Calculated properties

PBEsol gives Au2Nb (P6/mmm) a bulk modulus B of 206 GPa. r2SCAN predicts that GaAuOS (P21/c) has a ρ_calc of 6.954 g/cm3, a mean nearest-neighbor separation of 2.092 angstrom, a lattice parameter a of 9.442 angstrom, a lattice parameter b of 5.240 angstrom, a length of lattice vector c of 6.077 angstrom and an angle β between the conventional lattice vectors a and c of 91.13 deg. SG4 predicts that SnPtCa (P213) (constrained to the SrPtSn lattice) has an average DOS within approximately ±0.4 eV of the Fermi level of 0.510 states/eV per atom. HSE06 predicts that HfZrCo2Cu2Zn2 (P-4m2) (remark: doubtful: it includes the strain energy of another functional's geometry) has a formation energy from the elements of -0.25 eV/atom. optB86b-vdW predicts that Au5Cu (P2/m) has an average DOS within approximately ±0.2 eV of the Fermi level of 0.277 states/eV per atom. r2SCAN gives NiTaSi3 (P2/m) an average DOS within approximately ±0.2 eV of the Fermi level of 0.420 states/eV per atom. LDA gives Mg2Cu4SiGeS8 (Amm2) (remark: doubtful: it includes the strain energy of another functional's geometry) a formation energy from the elements of -0.81 eV/atom. PET-OMat-S (machine-learned potential) gives CeAs5 (P21/m) a bulk modulus B of 45 GPa. PBEsol predicts that TiMn2Fe5 (I4/mmm) (remark: doubtful: it relaxed to a cell whose proportions differ from the given one's by over 8%) has an average DOS within approximately ±0.2 eV of the Fermi level of 1.060 states/eV per atom, a spin polarization P close to the Fermi level of -11.15 %, a VRH shear modulus G of 87.77 GPa, a modulus of elasticity (Hill average) of 227.6 GPa, an elastic stiffness constant C11 of 278.7 GPa and an elastic stiffness constant C12 of 225.0 GPa. r2SCAN+D3(BJ) predicts that C18H12N2O2 (P-1) has a theoretical minimum vertical band gap of 1.329 eV. Experimentally, C18H12N2O2 (P-1) has an optical gap of 2.1 eV (film, UV-Vis absorption onset). MACE-MPA-0 (machine-learned potential) predicts that CoGe2 (Cmce) (+1.5% biaxial strain in the (100) plane) has an average volume per atom of 14.9 Å³ per atom. PBEsol predicts that WCrZr10 (P-1) has an average DOS within approximately ±0.4 eV of the Fermi level of 1.357 states/eV per atom.